optB88-vdW run on trigonal PtSeTe (space group P3m1) finished: ΔHf = -0.4 eV atom⁻¹
SCAN run on W6TeS3 (space group Amm2) finished: density of states N(E) averaged over approximately EF ± 0.2 eV = 0.690 states/eV per atom
HSE run on tetragonal ordered W1.5Mo1.5Ni (space group P4mm), shear strain of +1.5% between the [001] and [110] directions finished: density of states N(E) averaged over approximately EF ± 0.2 eV = 0.629 states/eV per atom, elastic strain energy = 1.241 meV/atom, shearing stress (τ) = 1.958 GPa
DFT-LDA run on VNbO4 (space group Cmm2), spins 120° spiral finished: net magnetic moment μ = 0.0 μB per atom
r²SCAN run on orthorhombic TiLaO3 (space group Imma) finished: density of states N(E) averaged over approximately EF ± 0.2 eV = 0.468 states/eV per atom, GH = 56.68 GPa, polycrystalline Young's modulus (Hill) = 154.8 GPa, VRH Poisson's ratio = 0.366, longitudinal wave velocity of the polycrystalline aggregate = 6.482 km/s, polycrystalline transverse sound velocity = 2.983 km/s
r²SCAN run on epsilon-Mn, 10 GPa, hcp starting geometry finished: calculated electronic band gap = 0.0 eV; vs lab value: Mn (phase not stated) at ambient pressure: band gap = 0 eV (a metal, no gap)
rev-vdW-DF2 run on monoclinic NiPdGe2 (space group P21/m), ε_[001] = -3.6%, uniaxial finished: density of states N(E) averaged over approximately EF ± 0.2 eV = 0.326 states/eV per atom, uniaxial normal stress (compression negative) = -3.279 GPa
r²SCAN run on orthorhombic Ni3La2 (space group Cmce), ε_[001] = -1%, uniaxial finished: average volume per atom = 19 Å³ per atom; vs lab value: unstrained Ni3La2 (Cmce): volume = 19.68 Å³/atom (diffraction)
HSE run on tetragonal ZrFeF6 (space group P4/mmm), P4/mmm-ordered, unlike-pair fraction 67% finished: net magnetic moment μ = 0.5 μB per atom
HISS run on trigonal In2CuNi3 (space group P3m1) finished: density of states N(E) averaged over approximately EF ± 0.2 eV = 0.431 states/eV per atom
HSEsol run on Pt4Zn3Al (space group I4/mmm) finished: calculated electronic band gap = 0.0 eV
PBEsol+SOC run on monoclinic VMn2S4 (space group C2/m) finished: density of states N(E) averaged over approximately EF ± 0.2 eV = 0.747 states/eV per atom, maximum spin magnetic moment on a single atom = 2.108 μB, largest orbital moment magnitude on any atom = 0.026 μB